Ba2ScBiN6 (P4/mmm), uniaxial strain ∥ [110]: +2.4% | CHGNet 0.3.0 (machine-learned potential) | volume: 17 Å³/atom
Pb5Se4Te (R3m) | PET-MAD-S 1.6 (machine-learned potential) | volume: 40 Å³/atom
K2Li4Ac2BiSb3 (Cm) | SOGGA | volume: 29 Å³/atom
Ti2Ni4ZnAl (P-3m1) | HISS | volume: 13 Å³/atom
Ta2W3Nb2 (R-3m) | PET-OMat-S (machine-learned potential) | volume: 17 Å³/atom
Hg2PbSiAs4 (I-42m) | PET-OMat-S (machine-learned potential) | volume: 28 Å³/atom
Lu3GaO (Pm-3m) | MACE-MPA-0 (machine-learned potential) | volume: 20 Å³/atom
Ag3Pd2Sn (C2), at p = 7.5 GPa | r2SCAN meta-GGA | volume: 16 Å³/atom
In2Al6Sb5As3 (P3m1) | DFT (PBEsol) | volume: 28 Å³/atom
SrLa2HfO6 (R-3) | DFT (PBEsol) | volume: 16 Å³/atom
Hf2NbVN4 (Cm) | r2SCAN meta-GGA | volume: 11 Å³/atom
Hf3ZrPd4Ge4 (Pm) | HSE06 hybrid DFT | volume: 17 Å³/atom
WC-type ZrSe | DFT-LDA | volume: 19 Å³/atom
PN2Cl5 (P1), at p = 1.5 GPa | r2SCAN+D3(BJ) | volume: 22 Å³/atom
HfBr2I2 (Cmmm) | rev-vdW-DF2 | volume: 35 Å³/atom
MgRuPtIn (P4/mmm) | SevenNet-0 (machine-learned potential) (remark: doubtful: it relaxed to a cell whose proportions differ from the given one's by over 8%) | volume: 17 Å³/atom
Ta3TiC4 (Pm-3m) | HSE06 hybrid DFT | volume: 11 Å³/atom
Ba3NiO4 (R-3c) | DFT (PBEsol) | volume: 18 Å³/atom
Ga3Al2P4Sb (Imm2), +4.5% biaxial strain in the (001) plane | DFT (PBEsol) | volume: 23 Å³/atom
K2ScTlCl6 (R3), ordered, space group R3, 80% unlike pairs | HSE06 hybrid DFT | volume: 32 Å³/atom
Li2PbCrO4 (I-42m) | SevenNet-l3i5 (machine-learned potential) | volume: 13 Å³/atom
FeCo5Pd (R3m) | PET-OMat-S (machine-learned potential) | volume: 12 Å³/atom
Ca4La4Sb3As (Amm2) | DFT (PBEsol) | volume: 30 Å³/atom
Sr4GeS5 (I4/m) | HSE06 hybrid DFT | volume: 26 Å³/atom
C6H8N2O3 (C2/c) | rVV10 | volume: 9 Å³/atom [observed: volume 9.15 Å³/atom (120 K, diffraction)]
SrPd5Ge2 (Immm), at p = 12 GPa | r2SCAN meta-GGA | volume: 16 Å³/atom
CaBi2O6 (P-31m) | PET-MAD-S 1.6+D3(BJ) (machine-learned potential) | volume: 15 Å³/atom
La2Sc4Sb2S (Cm) | r2SCAN meta-GGA | volume: 26 Å³/atom
FeCoPt5 (R3m), +1.5% uniaxial strain along [0001] | EAM (force field) | volume: 14 Å³/atom
Cd2PtSn (Cmc21) | PET-OMat-S (machine-learned potential) | volume: 22 Å³/atom
Sr2CrTaO6 (Fm-3m), spin-restricted | DFT (PBEsol) | volume: 12 Å³/atom
Sc2AlCo3 (R-3m) | HSE06 hybrid DFT (remark: doubtful: it relaxed to a cell whose proportions differ from the given one's by over 8%) | volume: 14 Å³/atom